Computed values

* gaseous Si(SiH3)Cl, name: chloro(silyl)silicon: B2GP-PLYP-D3(BJ)//ωB97X-D3(BJ) (remark: not checked against measurements) vertical electron affinity 1.39 eV, adiabatic electron affinity 1.62 eV, anion vertical detachment energy 1.81 eV
* Mg (#194), glide on (0001) with slip vector 1/3[21̄1̄0]: LDA on r2SCAN geometries (remark: not checked against measurements) unstable stacking fault energy (relaxed only along the normal) 284 mJ/m²
* aqueous [TaO(C3H2O4)(OH)2(H2O)]⁻, distorted octahedral, singlet, ligand bound by 2 carboxyl O; ligand, in any protonation state: malonate: B3LYP-D4/C-PCM with no outer waters highest harmonic wavenumber 3828 cm-1
* Si(001)-(2×1) surface terminated with hydrogen except at the reaction site, band of the antisymmetric deformation of SiH3 bonded to Ge (2 modes per cell) at the reacting site after the step SiH3Cl(g) → SiH3* + Cl* (at neighbouring atoms of two dimers in one row (bare Ge and bare Ge)), 2.4 nm² cell: rev-vdW-DF2 (remark: not checked against measurements; the product may have lower forms) infrared intensity (per cell, field normal to the surface) 3.1 km/mol
* dissociative electron attachment to gas-phase SiF₃(SH) producing SiF₃⁻ and SH: ωB97M-V//ωB97X-D3(BJ) (remark: not checked against measurements) thermochemical threshold energy at 0 K 1.65 eV
* amorphous multicomponent oxide with In, Ga and Zn cations in a mole ratio of 4:1:1, In atom (bonded to 6 O; to 5 O without the defect; 3.32 Å from the defect) at interstitial H (charge +1; as a hydroxyl; nearest metals Zn at 2.3 Å, In at 2.6 Å, Ga at 2.7 Å, In at 2.7 Å and In at 2.9 Å): HSE06 on r2SCAN geometries (remark: such values missed their lab check, which had only other elements; a learned potential made the glass; includes a lasting rearrangement of the glass) quadrupole coupling C_Q of ¹¹⁵In 275 MHz
* gas-phase reaction Al(Me-amd)Cl2 → Al(CH3)Cl2 + CH3NCNCH3, Me-amd: N,N'-dimethylacetamidinate: RPBE//PBE0-D3(BJ) (remark: not checked against measurements) reaction enthalpy at 298 K 205.6 kJ/mol
* polar Pca2₁ phase of ZrO₂ with 6.25 cat.% Ti, (001) film at +2% biaxial strain, one quasi-random Zr30Ti2O64 cell, single domain, axis 1 the long one and 3 along the polarization as counted from fluorite: r2SCAN+rVV10 (remark: not checked against measurements) piezoelectric constant d33,f of a clamped film (along its normal) -6.68 pm/V
* amorphous Ga-Zn-O with Ga:Zn = 1:5, Zn atom (bonded to 4 O; 3.41 Å from the defect) at interstitial H (charge -1; as a hydroxyl; nearest metals Zn at 2.4 Å, Zn at 2.4 Å, Zn at 2.6 Å, Zn at 2.6 Å and Zn at 3.3 Å): r²SCAN (remark: such values missed their lab check; a learned potential made the glass; it may ionize in a larger cell; metals trap two of the electrons, and in HSE06 such forms are almost never as stable as charge +1; includes a lasting rearrangement of the glass) quadrupole coupling C_Q of ⁶⁷Zn 29.7 MHz, field-gradient asymmetry η 0.43
* Mo (Im-3m): PBEsol (remark: not checked against measurements) electron-phonon coupling constant λ 0.428, transport electron-phonon coupling constant λ_tr 0.392, logarithmic average phonon energy ω_log 22.9 meV; vs experiment: electron–phonon coupling constant = 0.41 (by McMillan's formula, inverted McMillan formula from Tc and the Debye temperature)
* gas-phase dissociative ionization e⁻ + InH3(OMe2) → InH3 + Me2O⁺ + 2 e⁻: B2GP-PLYP-D3(BJ)//ωB97X-D3(BJ) (remark: not checked against measurements) thermochemical threshold energy at 0 K 10.43 eV
* vapor-phase ligand metathesis of AlH(CH₃)₂ with AlI₃ giving Al(CH₃)₂I and AlHI₂: r2SCAN-D4//ωB97X-D3(BJ) (remark: not checked against measurements) reaction enthalpy at 298 K -22.5 kJ/mol
* gaseous MoHCl3, name: trichlorohydridomolybdenum: binary-encounter-Bethe (BEB) theory on Hartree-Fock orbitals with an ωB97M-V threshold (remark: not checked against measurements; Hartree-Fock's electronic state may differ from DFT's) electron-impact ionization rate coefficient (Maxwellian electrons, kT = 2 eV) 2.7e-16 m³/s, electron-impact ionization rate coefficient (Maxwellian electrons, kT = 3 eV) 2.3e-15 m³/s, electron-impact ionization rate coefficient (Maxwellian electrons, kT = 5 eV) 1.7e-14 m³/s, electron-impact ionization rate coefficient (Maxwellian electrons, kT = 10 eV) 9.2e-14 m³/s
* thermal ALD of Rh on Rh(211) from Rh(CH2CHCHCH2)Cp, then CH3OH, doses: 10 Pa for 2 s then 100 Pa for 10 s, with 5 s purges: a mean-field microkinetic model on r2SCAN+rVV10//rev-vdW-DF2 (worse than guessing on published processes) (remark: this model missed its lab check; every site acts as a step edge in the model; the precursor already loosens a ligand as it lands; the model has no sink for the precursor's carbon, so any that stays limits growth; the slab's lower magnetic state isn't used; no growth of Rh, with solid C favoured; that may be false, as this functional puts deposition too far uphill) net Rh growth per cycle (100 °C) 0.00 atoms/nm², net Rh growth per cycle (200 °C) 0.00 atoms/nm², net Rh growth per cycle (300 °C) 0.00 atoms/nm², net Rh growth per cycle (400 °C) 0.00 atoms/nm²
* Si(001) with an overlayer of Si₂N₂O, O atom (bonded to 2 Si at 1.64 Å with an angle of 131°; 0.6 Å into the amorphous Si2N2O from the interface) in a stack: HSE06 (remark: one small model of the interface) intrinsic-atomic-orbital (IAO) charge of O (ground state) -0.89 e
* gaseous AlMe(OMe)⁻, anion of: methoxo(methyl)aluminium: ωB97M-V//ωB97X-D3(BJ) ground-state spin multiplicity 1
* an O vacancy near the interface of HfO2/SiO2 on Si(001), 1.3 Å into the amorphous SiO2 from interface 4, the lower (001) face of Si against SiO2, at a site bonded to 2 Si: TASK (remark: one site in one model; shallow levels aren't counted) stable charge across the gap of Si 0.00 e
* S-doped GaN (P63mc, 2.78% of N sites substituted, 1.2×10²¹ cm⁻³), periodic array of neutral dopants, at the undoped r2SCAN lattice, no spin-orbit coupling: HSE06 on r2SCAN geometries (remark: not checked against measurements) number of free electrons per dopant 1, theoretical band gap of the undoped host 3.199 eV
* aluminum nitride AlN, C incorporated on the Al sublattice (C_Al), charge -1, C relaxed off the site, no free-carrier scattering, 1e20 defects/cm³: PBEsol (partly with r2SCAN force constants) + T-matrix and Boltzmann transport (remark: the same calculation in r2SCAN missed its lab check on dopants that give free carriers; the defect's scattering is probably a little low) mean phonon-defect scattering rate (2 THz) 0.46 ns⁻¹, mean phonon-defect scattering rate (3 THz) 2.6 ns⁻¹, mean phonon-defect scattering rate (4 THz) 9.9 ns⁻¹, mean phonon-defect scattering rate (6 THz) 120 ns⁻¹, mean phonon-defect scattering rate (8 THz) 140 ns⁻¹, mean phonon-defect scattering rate (12 THz) 140 ns⁻¹
* diamond (Fd-3m) with N on 0.781% of the C sites (1.4×10²¹ cm⁻³), periodic array of neutral dopants, at the undoped r2SCAN lattice, site symmetry 3m, no spin-orbit coupling: HSE06 on r2SCAN geometries (remark: not checked against measurements; one dopant per cell can't show mixed charge states) number of free carriers per dopant in the host's bands 0.00
* the aqueous equilibrium [Ge(OH)4] + H2O2 ⇌ [Ge(HO2)(OH)3(H2O)], ligand, in any protonation state: peroxide: ωB97M-V/SMD//B3LYP-D4 with 12 explicit outer waters (remark: not checked against measurements, and ωB97M-V/SMD's mean absolute error on binding constants is 1.8 log units) log10 of the equilibrium constant at 25 °C -1.7, standard Gibbs energy of reaction at 25 °C 9.5 kJ/mol
* SrPt₂Cd₄ intermetallic (#136), r2SCAN structure: r2SCAN + spin-orbit coupling + Boltzmann transport with a constant mean free path (remark: the same calculation in r2SCAN missed its lab check; a component's sign depends on the scattering that is assumed) ordinary weak-field Hall coefficient at 295 K (negative if electron-like) (field along a) 0.427 ×10⁻¹⁰ m³/C, ordinary weak-field Hall coefficient at 295 K (negative if electron-like) (field along c) -1.00 ×10⁻¹⁰ m³/C, ordinary weak-field Hall coefficient at 295 K (negative if electron-like) (averaged over directions) -0.050 ×10⁻¹⁰ m³/C
* interstitial H defect in the near-interface region of a SiO₂/4H-SiC(11̄00) stack, 1.8 Å into the amorphous SiO2 from interface 1, bonded to 1 O at charge +1, bonded to 1 O at charge -1: HSE06 (remark: one site in one model; the H stays a proton, with its electrons on the stack's own atoms; this method missed its lab check; includes rebonding) vertical level above valence band of 4H-SiC (charge 0 to +1) -0.09 eV, relaxation energy after the vertical transition (charge 0 to +1) 1.69 eV, mass-weighted displacement ΔQ between the charge states (+1/0) 5.7 amu^½ Å
* a-InGaZnO₄, O atom (bonded to 2 In and 1 Ga; 3.70 Å from the defect) at interstitial H (charge -1; as H on metal; nearest metals Ga at 1.8 Å, In at 2.0 Å, Ga at 2.9 Å, In at 2.9 Å and In at 3.0 Å): r²SCAN (remark: not checked against measurements; a learned potential made the glass; usually not the lowest form at this charge; without the cell's charged background, about 0.2 eV higher per unit of positive charge; with the core hole its sign may differ) initial-state O 1s binding-energy shift (relative to its element's mean in the defect-free film) -0.15 eV, initial-state O 1s binding-energy shift (relative to the same atom without the defect) 0.03 eV
* zero-bias MIM junction of FE HfO₂(001) (Pca2_1) with Cu(111) on both sides, 8 cation planes thick, fcc Cu strained to fit the film, abrupt single-domain model, polarization counted from cubic fluorite: HSE06 band edges on the r2SCAN+rVV10 line-up (remark: this method missed its lab check; the electrode is strained by up to 5.3%) electron barrier (interface that the polarization points away from) 2.96 eV, electron barrier (interface that the polarization points toward) 3.21 eV, hole barrier (interface that the polarization points away from) 3.21 eV, hole barrier (interface that the polarization points toward) 2.96 eV
* gallium arsenide GaAs, Rh incorporated on the Ga sublattice (Rh_Ga): HSE06 (remark: spin-orbit coupling matters here, and is left out; less sure for a partly filled d or f shell; a charge may not be stable) transition level above valence band (-1/-2) 1.30 eV, transition level below conduction band (-1/-2) 0.06 eV
* initially clean Ag(111) after adsorption of 4.6 I atoms per nm², reaction HI(g) → I(surface) + 1/2 H2(g), 0.86 nm² cell: r2SCAN+rVV10 (remark: this method missed its lab check) mean reaction energy (from zero up to this coverage) -1.83 eV
* amorphous SiO₂ with 4.1 OH per 100 Å² of surface, reaction [C2H2N3]* + Ru(EtCp)2 → EtCp* + [C2H2N3]Ru(EtCp) (Ru(EtCp)2 = bis(ethylcyclopentadienyl)ruthenium) at a full inhibitor layer of 1,2,4-triazole (bound by triazole + OH* → C2H2N3* + H2O; 3.4 per nm²), 1.45 nm² cell, gas at 10 Pa: transition-state theory on HSE06-D3(BJ)//r2SCAN+rVV10 (remark: not checked against measurements; a higher saddle may lie on the way; from a constrained structure, not a true saddle; one patch of a glass that a learned potential made; the by-product is still bonded; the slab has a lower form; with estimated vibrations) log10 of the reverse rate constant in s⁻¹ (250 °C) 1.0
* bixbyite In₂O₃, Li incorporated on the In sublattice (Li_In), on the In site with 6 O neighbours at a mean 2.19 Å, net spin 1 μB at charge +1 and 0 μB at charge 0: HISS (remark: the same atoms are lower as another defect; such values missed their lab check) relaxation energy (charge +1, from the geometry of charge 0) 0.90 eV, Huang Rhys factor (charge +1, from the geometry of charge 0) 26, effective phonon energy (charge +1, along the +1/0 configuration coordinate) 30 meV, relaxation energy (charge 0, from the geometry of charge +1) 1.32 eV, Huang Rhys factor (charge 0, from the geometry of charge +1) 40, effective phonon energy (charge 0, along the +1/0 configuration coordinate) 30 meV
* SiH₃CH₂CHCH₂ adsorbed on Si-terminated IrSi(011) (axes b < a < c): rev-vdW-DF2 (remark: a pose with a barely broken bond is lower; some starts fell apart, so it may be short-lived) shortest bond from adsorbate C to surface Si 1.89 Å, shortest bond from adsorbate C to surface Ir 2.21 Å, longest C-C bond length within the adsorbate 1.54 Å, C-Si bond length within the adsorbate 1.90 Å, longest Si-H bond length within the adsorbate 1.50 Å
* gas-phase electron-impact dissociative ionization e + C₂H₅F → CH₃CHF⁺ + H + 2e, parent molecule: fluoroethane: B2GP-PLYP-D3(BJ)//ωB97X-D3(BJ) (remark: this method's mean absolute error is over its lab check's limit) thermochemical threshold energy at 0 K 11.97 eV
* C1 Si1 (#186), one B atom replacing one C atom at the (5,3)-type triple Shockley SF on (0001), 4H polytype, Zhdanov numbers counted towards the Si face, charge -1: HSE06 on r2SCAN geometries (VASP) (remark: not checked against measurements; uncertain by about 0.01 eV from the potential step across the fault) segregation energy (on the site nearest the fault plane, negative if bound, from the bulk's cubic site, from the side of the polar fault on which the guest's energy is lower) 0.065 eV